{"compound": "Ca2 Nb1 O6 Ti1", "space_group": "P4/mmm", "method": "r2SCAN", "volume per atom [Å^3/atom]": 12.2}
{"compound": "In2GaAlSb4", "space_group": "P3m1", "method": "MACE-MPA-0 (machine-learned potential)", "VRH shear modulus G [GPa]": 20.85, "Hill Young's modulus EH [GPa]": 54.09, "elastic stiffness constant C11 [GPa]": 73.11, "elastic stiffness constant C12 [GPa]": 34.98, "elastic stiffness constant C13 [GPa]": 24.62, "elastic stiffness constant C33 [GPa]": 85.57}
{"compound": "Ca2 O6 Sn1 Ti1", "space_group": "Fm-3m", "method": "PBE", "remark": "doubtful: it includes the strain energy of another functional's geometry", "enthalpy of formation [eV/atom]": -2.54}
{"compound": "Sr3WO6", "space_group": "R-3", "system": "on the lattice of Ca3WO6", "method": "r2SCAN", "direction-averaged hole mass mh (harmonic mean) [m_0]": 3.179}
{"compound": "γ′-TiCo3", "lab value": "volume 11.38 Å³/atom (diffraction)", "method": "SevenNet-0 (machine-learned potential)", "volume per atom [Å^3/atom]": 11.7}
{"compound": "Ir1 Pd1 Si1", "space_group": "Amm2", "method": "PBE", "density of states N(E) averaged over approximately EF ± 0.2 eV [states/eV per atom]": 0.440}
{"compound": "S3 Se5 W4", "space_group": "P3m1", "system": "+0.75% uniaxial strain along [0001]", "method": "LDA", "me* [m_0]": 0.36}
{"compound": "PbAl2O4", "space_group": "Ama2", "method": "PBE", "enthalpy of formation [eV/atom]": -2.51}